DFT-HSE06 run on NaAcPo2 in R-3m, rhombohedral finished: calculated Eg = 2.0 eV
DFT-HSE06 run on Cs4(N3)3Br in Im-3, cubic finished: calculated Eg = 5.0 eV
DD-RSH-CAM with spin-orbit coupling run on KCaIBr2 in Cmcm, orthorhombic finished: calculated Eg = 6.2 eV
r2SCAN+rVV10 run on PdH in P63/mmc finished: calculated Eg = 0.0 eV [lab value: PdH (Fm-3m): band gap 0 eV (a metal, no gap)]
G0W0 with spin-orbit coupling run on Cs2HgF4 in I4/mmm, tetragonal finished: calculated Eg = 4.7 eV
DFT-HSE06 run on rutile TiO2 finished: calculated Eg = 3.4 eV [lab value: band gap 3.05 eV (rutile, crystalline)]
DD-r2SCANH with spin-orbit coupling run on NaAuS in Cmcm, orthorhombic finished: calculated Eg = 3.4 eV
DFT-HSE06 run on BaY2Si3O10 in P2_1/m, monoclinic finished: calculated Eg = 6.7 eV
r2SCAN+rVV10 run on PbLuCuS3 in Cmcm finished: calculated Eg = 1.7 eV
DFT-HSE06 run on Ag2TaNbO6 in P2_1/c, monoclinic finished: calculated Eg = 3.2 eV
DFT-HSE06 run on KAlF4 in Cm, monoclinic finished: calculated Eg = 9.4 eV
DFT-r2SCAN run on TlEr2In3O9 in P63cm (remark: 4f levels left out) finished: calculated Eg = 1.6 eV
DFT-r2SCAN run on BaHfV2O8 in I-4, tetragonal finished: calculated Eg = 2.2 eV
r2SCAN+rVV10 run on cristobalite-like GeSe2 in I-42d finished: calculated Eg = 1.8 eV [lab value: GeSe2 (amorphous): optical gap 2.2 eV (optical absorption)]
r2SCAN+rVV10 run on NHF6 in I-4m2 finished: calculated Eg = 3.6 eV
DFT-r2SCAN run on Zr4CN3 in P4/mmm, tetragonal finished: calculated Eg = 0.0 eV